| Compound | Space group | System | Theory | Remark | Result | expt. |
|---|---|---|---|---|---|---|
| BaScAgSe3 | P21/m, #11 | -1.6% (001) biaxial strain | r2SCAN meta-GGA | - | V/N 26 A^3/atom | - |
| MnFe2PtNi2 | C2/m, #12 | - | GGA-PBEsol | - | V/N 12 A^3/atom | - |
| ordered Cd0.25Hg0.75Te | I-42m, #121 | - | HSE06 hybrid DFT | - | formation energy from the elements -0.4 eV atom⁻¹ | - |
| KGaGeO4 | I-4, #82 | - | GGA-PBEsol | - | average electron effective mass 0.52 m_0 | - |
| VPd3 | P63/mmc, #194 | - | GGA-PBEsol | - | elastic stiffness c13 142.0 GPa; elastic stiffness c33 368.6 GPa; elastic stiffness c44 51.46 GPa; highest spin magnetic moment among all atomic sites 0.960 μ_B; Poisson's ratio νH in the Hill approximation 0.341; longitudinal wave velocity of the polycrystalline aggregate 5.385 km/s | VPd3 (I4/mmm): longitudinal speed of sound = 5.137 km/s (polycrystal, ultrasonic) |
| MnSn2 | I4/mcm, #140 | - | r2SCAN meta-GGA | - | DOS within ~0.4 eV of EF 0.615 states/eV per atom; spin polarization near the Fermi level -32.12 %; highest spin magnetic moment among all atomic sites 3.800 μ_B | ordered moment = 2.33 μB (for Mn, neutron diffraction) |
| monoclinic AlNbO4 | - | +1.5% [010] uniaxial strain, lateral dimensions fixed | GW (G0W0 from HSE06) | - | calculated band gap 6.1 eV | - |
| Ir5Ga3 | Cmmm, #65 | - | GGA-PBEsol | - | formation energy from the elements -0.2 eV atom⁻¹ | - |
| Ga2AlNAs2 | P-3m1, #164 | - | HSE06 hybrid DFT | - | DOS within ~0.2 eV of EF 0.255 states/eV per atom | - |
| MgCuAs | I41md, #109 | - | GGA-PBEsol | - | V/N 18 A^3/atom | MgCuAs (P4/nmm): volume = 16.31 Å³/atom (diffraction) |
| AlAs | I4/mmm | - | PET-MAD-S 1.6 (machine-learned potential) | - | V/N 18 A^3/atom | AlAs (F-43m): volume = 22.67 Å³/atom (diffraction) |
| C2H2N6O4 | P21/c, #14 | under an applied pressure of 2 GPa | PBEsol+D3(BJ) | doubtful | harmonic average of the effective mass of holes over crystal directions 5.681 m_0 | - |
| C2H2Cl4 | P21/c, #14 | - | rVV10 | - | minimum optical phonon frequency ω_min at the Γ point (imaginary modes negative) 11.06 cm^-1 | - |
| Sc2Mn4SiGeC2 | Amm2, #38 | - | PET-OMat-S (machine-learned potential) | - | formation energy from the elements -0.5 eV atom⁻¹ | - |
| CaCu2O3 | Pmmn | +3% uniaxial strain along [100], other dimensions held | r2SCAN meta-GGA | - | average nearest-neighbor distance ⟨dNN⟩ 1.927 Å; min. Cu–1NN distance 1.851 Å; longest Cu–X distance (X = first-shell neighbor) 2.101 Å | - |
| C2H6Cl5SeTa | Cmc21, #36 | under an applied pressure of 0.5 GPa | HSE06+D3 | - | lattice parameter along the a axis 8.039 Å; b lattice parameter 11.93 Å; length of lattice vector c 10.72 Å; mass per unit volume 3.020 g/cc; average nearest-neighbor distance ⟨dNN⟩ 1.631 Å; min. H–1NN distance 1.085 Å | - |
| MnPd5 | Amm2 | +0.75% uniaxial strain along [100] | GGA-PBEsol | - | longest Pd–X distance (X = first-shell neighbor) 2.752 Å; mean transverse normal strain -0.234 % | - |
| C4H12F4O2Se2Sn2 | P-1, #2 | - | r2SCAN+D3(BJ)-ATM | - | V/N 12 A^3/atom | - |
| Ti2Cr6C4AsP3 | Cm, #8 | with the lattice vectors of Ti2V6C4AsP3 | GGA-PBEsol | - | DOS within ~0.4 eV of EF 0.808 states/eV per atom; spin polarization near the Fermi level 18.60 %; highest spin magnetic moment among all atomic sites 1.180 μ_B | - |
| Al2B2P3As | P3m1, #156 | - | OFR2 | - | calculated band gap 0.2 eV | - |
| UTcC2 | Pnma | +4.5% shear strain between [001] and [100] | PET-OMat-S (machine-learned potential) | - | ΔE vs. the undeformed cell 13.21 meV/atom; shear stress τ 7.686 GPa | - |
| Na2O | Fd-3m | +1% biaxial strain in the (111) plane | r2SCAN0 | - | calculated band gap 3.1 eV | - |
| Sn2W2S3Se5 | P3m1, #156 | - | LAK | doubtful: it includes the strain energy of another functional's geometry | formation energy from the elements -0.3 eV atom⁻¹ | - |
| Li2CrBr4 | C2/m, #12 | -0.8% (010) biaxial strain | r2SCAN meta-GGA | - | total magnetic moment per atom 0.0 Bohr magnetons per atom | - |
| LaNbO4 | I41/amd, #141 | - | GGA-PBEsol | - | formation energy from the elements -3.2 eV atom⁻¹ | - |
| CaPbHfNbO6 | P4/nmm, #129 | - | MACE-MPA-0 (machine-learned potential) | - | V/N 14 A^3/atom | - |
| ScMnO3 | P21/c, #14 | - | GGA-PBEsol | not the ground state | total magnetic moment per atom 0.8 Bohr magnetons per atom | - |
| A15 Nb3In | - | uniaxial [110] strain of +0.75% | r2SCAN meta-GGA | - | V/N 19 A^3/atom | unstrained Nb3In (Pm-3n): volume = 18.64 Å³/atom (diffraction) |
| Zr3Nb3Ir2 | Pmm2, #25 | +1.12% [100]/[001] shear strain | PBEsol+DMFT | - | largest local d moment surviving at long times in the paramagnet 0.104 μ_B; largest equal-time local magnetic moment of any d shell 1.740 μ_B; quasiparticle mass renormalisation 1.049 | - |
| TaMo2N3 | R32, #155 | - | r2SCAN meta-GGA | - | mass per unit volume 11.12 g/cc; average nearest-neighbor distance ⟨dNN⟩ 2.188 Å; lattice parameter along the a axis 5.015 Å; length of lattice vector c 8.531 Å; mean Mo-site bond distance (CN = 6) 2.199 Å | - |
| La4PtO8 | Cmmm | - | GW (G0W0 from r2SCAN) | - | calculated band gap 3.1 eV | - |
| PNO | Cc, #9 | - | GGA-PBEsol | - | V/N 13 A^3/atom | - |